Q: What does r²SCAN give for cesium fluoborate in #141?
A: The calculated band gap is 8.82 eV.

When SmAsTe (Pnma) is measured, the volume is 25.89 Å³/atom (293 K, diffraction).
Task: estimate the r²SCAN result for SmAsTe in Pnma.
Answer: volume 26.6 Å³ per atom

Q: What does r²SCAN+rVV10 give for CrV3O4 in #42?
A: The volume is 9.8 Å³ per atom.

Task: estimate the r²SCAN result for TiFeBeSi in #216.
Answer: calculated least direct gap 1.30 eV

As measured, CaSiF6 (tetragonal) has a formation enthalpy of -2824 kJ/mol (298.15 K).
Task: estimate the r²SCAN result for calcium fluosilicate in #225.
Answer: formation energy -3.77 eV per atom

Q: What does r²SCAN+U give for CsCuMnF6 in #15?
A: The density is 4.32 g/cm³ and the energy above competing phases is -7 meV/atom.

Task: estimate the r²SCAN+rVV10 result for LiH6AsO6 in #159.
Answer: density 3.09 g/cm³ and cohesive energy 3.85 eV/atom

Task: estimate the r²SCAN+U+rVV10 result for tungsten(III) fluoride in #221.
Answer: formation energy -2.44 eV per atom

Task: estimate the r²SCAN result for Ti3VC2N2 in #166.
Answer: shear modulus 212 GPa and Young's modulus 513 GPa

Task: estimate the PBE result for Tl2MgF4 in #139.
Answer: formation energy -2.51 eV per atom

Task: estimate the r²SCAN result for Lu3Pd2PtP3 in #38.
Answer: net magnetic moment 0.00 μB per atom

Q: What does r²SCAN give for RuPtAl2 in #123?
A: The calculated band gap is 0.00 eV.

Task: estimate the PBE result for Cu2Be3S5 in #119.
Answer: volume 15.7 Å³ per atom

Q: What does r²SCAN give for MnCrVS3 in #9?
A: The net magnetic moment is 0.00 μB per atom.

Task: estimate the r²SCAN result for TiNi2Be in #166.
Answer: net magnetic moment 0.00 μB per atom

Task: estimate the PBE result for CsTi3Sb5 in #191.
Answer: formation energy -0.46 eV per atom

Task: estimate the r²SCAN result for Ba3Sr4O7 in Immm.
Answer: volume 19.0 Å³ per atom

Q: What does r²SCAN give for SrMn2H6 in #191?
A: The density is 3.68 g/cm³, the energy above competing phases is -57 meV/atom, the cohesive energy is 2.79 eV/atom and the states at Fermi level is 0.20 per eV per atom.

Task: estimate the r²SCAN+rVV10 result for MnCrO3 in #9 (remark: the magnetic order is undecided).
Answer: net magnetic moment 0.00 μB per atom

Task: estimate the PBE+D3 result for P2O2F4 in P21/m.
Answer: density 2.13 g/cm³

Measurements on Mg(OH)2 (P-3m1) find a cohesive energy of 2005.9 kJ/mol (enthalpy of atomisation at 298 K).
Q: What does r²SCAN+rVV10 give for Mg(OH)2 in Pmn21?
A: The cohesive energy is 4.28 eV/atom.

Experiment gives Ba0.5Sr0.5TiO3 (alloy, Pm-3m) a band gap of 3.46 eV (film, optical absorption edge).
Task: estimate the HSE06 result for ordered Ba0.5Sr0.5TiO3 in #225.
Answer: calculated band gap 3.27 eV

Task: estimate the r²SCAN+U result for Mn4NF5 in C2.
Answer: volume 13.1 Å³ per atom

Task: estimate the r²SCAN+rVV10 result for ThAsN in #139 (no spin).
Answer: formation energy -1.53 eV per atom